NaLiNb2O6 [R3], +0.75% biaxial strain in the (11-20) plane
functional: GGA-PBEsol
unit-cell edge length c: 13.90 Å
density ρ: 4.516 g/cm^3
nearest-neighbor distance averaged over all atoms: 1.955 Å
shortest Nb–neighbor distance in the first coordination shell: 1.878 Å
distance from Nb to its farthest first-shell neighbor: 2.137 Å
out-of-plane strain normal to (11-20): -0.477 %

BiIn3O6 [R3], +3% uniaxial strain along [11-20]
functional: GGA-PBE
unit-cell edge length c: 14.85 Å
density ρ: 7.567 g/cm^3
nearest-neighbor distance averaged over all atoms: 2.190 Å
shortest In–neighbor distance in the first coordination shell: 2.142 Å
distance from In to its farthest first-shell neighbor: 2.358 Å
mean strain normal to the load axis: -1.050 %

TaSiC2 [P3m1], +1% biaxial strain in the (10-10) plane
functional: GGA-PBE
unit-cell edge length c: 22.37 Å
density ρ: 7.681 g/cm^3
nearest-neighbor distance averaged over all atoms: 1.979 Å
shortest C–neighbor distance in the first coordination shell: 1.937 Å
distance from C to its farthest first-shell neighbor: 2.201 Å
out-of-plane strain normal to (10-10): -0.590 %

MnFeCo2 [P4mm], -0.5% uniaxial strain along [100]
functional: GGA-PBEsol
remark: doubtful
unit-cell edge length c: 6.975 Å
density ρ: 9.298 g/cm^3
nearest-neighbor distance averaged over all atoms: 2.415 Å
shortest Co–neighbor distance in the first coordination shell: 2.415 Å
distance from Co to its farthest first-shell neighbor: 2.458 Å
mean strain normal to the load axis: 0.072 %

ordered Si0.5Ge0.5 [P-6m2], -0.8% uniaxial strain along [11-20]
functional: GGA-PBE
unit-cell edge length c: 13.05 Å
density ρ: 3.822 g/cm^3
nearest-neighbor distance averaged over all atoms: 2.414 Å
shortest Si–neighbor distance in the first coordination shell: 2.390 Å
distance from Si to its farthest first-shell neighbor: 2.435 Å
mean strain normal to the load axis: 0.139 %

Li2BiNbO6 [R3], +2% biaxial strain in the (10-10) plane
functional: GGA-PBE
unit-cell edge length c: 14.46 Å
density ρ: 5.830 g/cm^3
nearest-neighbor distance averaged over all atoms: 1.993 Å
shortest Li–neighbor distance in the first coordination shell: 1.997 Å
distance from Li to its farthest first-shell neighbor: 2.304 Å
out-of-plane strain normal to (10-10): -1.162 %

ScB3O6 [C2]
functional: GGA-PBE
remark: doubtful
unit-cell edge length c: 6.533 Å

Ag3CuNi2Sn2 [P-4m2], +1.6% uniaxial strain along [100]
functional: GGA-PBE
unit-cell edge length c: 6.768 Å
density ρ: 9.437 g/cm^3
nearest-neighbor distance averaged over all atoms: 2.739 Å
shortest Sn–neighbor distance in the first coordination shell: 2.710 Å
distance from Sn to its farthest first-shell neighbor: 3.219 Å
mean strain normal to the load axis: -0.657 %

rhombohedral BiFeO3, -2% biaxial strain in the (10-10) plane
functional: GGA-PBE
remark: not the ground state
unit-cell edge length c: 13.60 Å
density ρ: 8.569 g/cm^3
nearest-neighbor distance averaged over all atoms: 2.051 Å
shortest Bi–neighbor distance in the first coordination shell: 2.359 Å
distance from Bi to its farthest first-shell neighbor: 2.496 Å
out-of-plane strain normal to (10-10): 1.605 %
experiment: unstrained BiFeO3 (R3c): a = 5.571, c = 13.872 Å (ceramic, 298 K, XRD Rietveld refinement), density 8.38 g/cm³ (bulk)

VReIr6 [P-6m2], -0.75% biaxial strain in the (10-10) plane
functional: GGA-PBE
unit-cell edge length c: 4.344 Å
density ρ: 20.39 g/cm^3
nearest-neighbor distance averaged over all atoms: 2.683 Å
shortest V–neighbor distance in the first coordination shell: 2.682 Å
distance from V to its farthest first-shell neighbor: 2.754 Å
out-of-plane strain normal to (10-10): 0.502 %

La2CoIn5Ga5 [I-4m2], -1% biaxial strain in the (100) plane
functional: GGA-PBE
unit-cell edge length c: 29.72 Å
density ρ: 6.835 g/cm^3
nearest-neighbor distance averaged over all atoms: 2.762 Å
shortest In–neighbor distance in the first coordination shell: 2.770 Å
distance from In to its farthest first-shell neighbor: 3.210 Å
out-of-plane strain normal to (100): 0.849 %

TaWMo3P5 [P3m1], -0.8% biaxial strain in the (10-10) plane
functional: GGA-PBEsol
unit-cell edge length c: 15.93 Å
density ρ: 9.381 g/cm^3
nearest-neighbor distance averaged over all atoms: 2.439 Å
shortest W–neighbor distance in the first coordination shell: 2.435 Å
distance from W to its farthest first-shell neighbor: 2.446 Å
out-of-plane strain normal to (10-10): 0.691 %

NbZrCN [P4/mmm], -1% uniaxial strain along [100]
functional: GGA-PBEsol
unit-cell edge length c: 4.540 Å
density ρ: 7.703 g/cm^3
nearest-neighbor distance averaged over all atoms: 2.234 Å
shortest Nb–neighbor distance in the first coordination shell: 2.234 Å
distance from Nb to its farthest first-shell neighbor: 2.270 Å
mean strain normal to the load axis: 0.265 %

AuAlSbCl [R3m], at 1.5 GPa
functional: GGA-PBE
remark: doubtful
unit-cell edge length c: 20.35 Å

SnO2 [C2221]
functional: r²SCAN
remark: doubtful
unit-cell edge length c: 9.732 Å

NaBiS2 [I41/amd], +1.2% uniaxial strain along [100]
functional: LDA
unit-cell edge length c: 11.42 Å
density ρ: 5.484 g/cm^3
nearest-neighbor distance averaged over all atoms: 2.779 Å
shortest S–neighbor distance in the first coordination shell: 2.774 Å
distance from S to its farthest first-shell neighbor: 2.934 Å
mean strain normal to the load axis: -0.174 %

Tl5Te3 [I4/mcm], -2% biaxial strain in the (100) plane
functional: GGA-PBEsol
unit-cell edge length c: 12.45 Å
density ρ: 9.740 g/cm^3
nearest-neighbor distance averaged over all atoms: 3.133 Å
shortest Tl–neighbor distance in the first coordination shell: 3.113 Å
distance from Tl to its farthest first-shell neighbor: 3.986 Å
out-of-plane strain normal to (100): 1.699 %
experiment: unstrained Tl5Te3 (Cr5B3 type, I4/mcm): density 9.29 g/cm³ (X-ray density, X-ray diffraction); unstrained Tl5Te3 (I4/mcm): a = 8.93, c = 12.589 Å (diffraction)

ordered Ta0.5Nb0.5Co3 [P4/mmm], -1.2% biaxial strain in the (100) plane
functional: GGA-PBE
unit-cell edge length c: 7.175 Å
density ρ: 11.02 g/cm^3
nearest-neighbor distance averaged over all atoms: 2.536 Å
shortest Ta–neighbor distance in the first coordination shell: 2.539 Å
distance from Ta to its farthest first-shell neighbor: 2.569 Å
out-of-plane strain normal to (100): 1.127 %

Hf8O13 [R-3], +0.8% biaxial strain in the (10-10) plane
functional: GGA-PBE
unit-cell edge length c: 15.06 Å
density ρ: 9.072 g/cm^3
nearest-neighbor distance averaged over all atoms: 2.090 Å
shortest Hf–neighbor distance in the first coordination shell: 2.000 Å
distance from Hf to its farthest first-shell neighbor: 2.248 Å
out-of-plane strain normal to (10-10): -0.803 %

HgZnSeTe [R3m], -1% biaxial strain in the (10-10) plane
functional: GGA-PBEsol
unit-cell edge length c: 21.12 Å
density ρ: 6.983 g/cm^3
nearest-neighbor distance averaged over all atoms: 2.582 Å
shortest Se–neighbor distance in the first coordination shell: 2.547 Å
distance from Se to its farthest first-shell neighbor: 2.619 Å
out-of-plane strain normal to (10-10): 1.115 %

Au12Sn3Sb [Pmm2]
functional: GGA-PBEsol
remark: doubtful
unit-cell edge length c: 10.08 Å

WMoO6 [P4/n], +2% uniaxial strain along [100]
functional: GGA-PBEsol
unit-cell edge length c: 7.919 Å
density ρ: 5.682 g/cm^3
nearest-neighbor distance averaged over all atoms: 1.818 Å
shortest Mo–neighbor distance in the first coordination shell: 1.733 Å
distance from Mo to its farthest first-shell neighbor: 1.901 Å
mean strain normal to the load axis: -0.063 %

Y2InGaO6 [P-6m2], -1% uniaxial strain along [11-20]
functional: GGA-PBEsol
unit-cell edge length c: 11.85 Å
density ρ: 5.800 g/cm^3
nearest-neighbor distance averaged over all atoms: 2.056 Å
shortest In–neighbor distance in the first coordination shell: 2.065 Å
distance from In to its farthest first-shell neighbor: 2.126 Å
mean strain normal to the load axis: 0.353 %

SnGeSb4Te8 [R-3m], -0.8% uniaxial strain along [11-20]
functional: rVV10
unit-cell edge length c: 83.71 Å
density ρ: 6.067 g/cm^3
nearest-neighbor distance averaged over all atoms: 3.082 Å
shortest Te–neighbor distance in the first coordination shell: 3.049 Å
distance from Te to its farthest first-shell neighbor: 3.251 Å